Calculated properties

Task: estimate the MACE-MPA-0 (machine-learned potential) result for Al3 As4 N2 Sb3 (P3m1).
Answer: formation energy per atom 0.01 eV per atom

Task: estimate the DFT (PBEsol) result for Cd2 Mn1 S3 (P6₃mc) ((112̄0) plane strained biaxially by +3%) (remark: not the ground state).
Answer: magnetization M 0.83 μB/atom

Q: What does DD-r2SCANH give for Ba2 H1 N1 (P3̄m1)?
A: The theoretical energy gap is 2.64 eV.

Task: estimate the r2SCAN-L result for ordered Ni₅Sn₀.₅Ge₀.₅ (C2/m).
Answer: spin polarization near EF -32.37 % and largest atomic spin magnetic moment 0.318 μB

Q: What does DFT (r2SCAN) give for Ga2PAs (C2/m)?
A: The mean atomic volume is 21.7 Å³/atom.

Task: estimate the BEEF-vdW result for BaLi2HfSe3S (Cm).
Answer: hole conductivity effective mass (directional harmonic mean) 0.913 m_0

Q: What does hybrid DFT (HSE06) give for Ga3YN4 (R3m)?
A: The theoretical smallest direct gap is 2.526 eV.

Q: What does PBEsol+SOC give for Ni5 Si1 (Cmmm)?
A: The near-Fermi-level density of states (DOS, window half-width ≈ 0.2 eV) is 1.252 states/eV per atom, the largest atomic spin magnetic moment is 0.057 μB and the largest single-atom μ_orb (magnitude) is 0.004 μB.

Q: What does DFT (PBEsol) give for C2 Si1 Ti1 (P4̄m2) (at p = 6 GPa)?
A: The mean atomic volume is 11.3 Å³/atom.

Q: What does MACE-MPA-0 (machine-learned potential) give for Ga1 La1 Se2 (Pm)?
A: The mean atomic volume is 25.3 Å³/atom.

Task: estimate the MACE-MPA-0+D3(BJ) (machine-learned potential) result for P1 S3 Zn1 (R3̄).
Answer: mean atomic volume 19.5 Å³/atom

Task: estimate the r2SCAN+SOC result for Cu1 Hf2 Ru1 (Fm3̄m) (uniaxially strained by -1.6% along [110]).
Answer: mean atomic volume 16.8 Å³/atom

Task: estimate the DFT (PBEsol) result for Au1 Ni4 (C2/m) (cell parameters taken from Pt₄Au).
Answer: near-Fermi-level density of states (DOS, window half-width ≈ 0.2 eV) 1.903 states/eV per atom, spin polarization near EF -80.44 % and largest atomic spin magnetic moment 0.759 μB

Q: What does DFT (PBEsol) give for Ge2 S3 Se1 Sn2 (Cm)?
A: The mean atomic volume is 22.4 Å³/atom.

Task: estimate the DFT (r2SCAN) result for FeSi (Pm-3m) (at 6 GPa).
Answer: unit-cell edge length a 2.709 Å, D_calc 7.009 g/cm³, ⟨dNN⟩ 2.346 Å, shortest Fe nearest-neighbour distance 2.346 Å, distance from iron to the furthest atom in its first coordination sphere 2.346 Å and ΔV/V -2.100 %
Experiment gives FeSi (Pm-3m) a = 2.77 Å (film, X-ray diffraction). Experiment gives FeSi (cubic, P213) at ambient pressure a density of 6.09 g/cm³ (theoretical density).

Q: What does hybrid DFT (HSE06) give for C4 Ge1 Mo1 W2 (P3m1) (under biaxial strain of +1% in the (112̄0) plane, other dimensions fixed)?
A: The near-Fermi-level density of states (DOS, window half-width ≈ 0.2 eV) is 0.339 states/eV per atom, the E(ε) − E(0) is 4.174 meV/atom and the avg. in-plane stress (+ = tension) is 5.334 GPa.